First-principles data

DFT-r2SCAN predicts that TlNbV2O8 (Pnma) has a ΔE_hull of 0.0 meV/atom, an E_coh of 5.86 eV per atom, a density of 4.64 g/cm3 and an E_form (SOC) of -2.462 eV per atom. DFT-r2SCAN gives Zr3Rh4Ge2Si2 (Immm) a Zr 4d PDOS at EF (states/eV/Zr atom) of 0.62, a Rh 4d PDOS at EF (states/eV/Rh atom) of 0.52, a Ge 4s PDOS at EF (states/eV/Ge atom) of 0.011, a Ge 4p PDOS at EF (states/eV/Ge atom) of 0.27 and a Si 3p PDOS at EF (states/eV/Si atom) of 0.25. DFT-r2SCAN predicts that Ni5Cu2Sb (I4/mmm) has a mean Ni Bader volume of 11.2 Å3, a mean Cu Bader volume of 11.0 Å3 and a mean Sb Bader volume of 15.8 Å3. DFT-r2SCAN predicts that RbPb (I41/acd) has a volume per atom of 44.2 A^3/atom. Measurements on RbPb (I41/acd) find a volume of 42.93 Å³/atom (295 K, diffraction). DFT-r2SCAN gives CaLa2YS4 (P2/m) an interband contribution to ε2 at 3 eV of 1.3 and an interband contribution to ε2 at 5 eV of 4.2. r²SCAN+rVV10 shifted to the HSE06 gap predicts that C11H19NO8 (P21) has a refractive index at 26° from [001] at a wavelength of 589 nm of 1.62, an index of refraction for b-polarized light (589 nm) of 1.66 and a refractive index at 589 nm in a direction 21° from the a axis of 1.66. DFT-r2SCAN predicts that HoRhZn (Pnma) (remark: metallic, and in good metals electrons carry most of the heat) has a Pugh ratio (K/G) of 3.40, a P-wave velocity VP of 3.96 km s⁻¹, a transverse wave speed cT of 1.82 km s⁻¹, a Debye-averaged speed of sound of 2.05 km s⁻¹, a ΘD of 232 K and an amorphous limit of the lattice thermal conductivity of 0.61 W/(m·K). r²SCAN+U predicts that RbAcMo2O7 (P4/mmm) has a ΔHf of -2.54 eV per atom.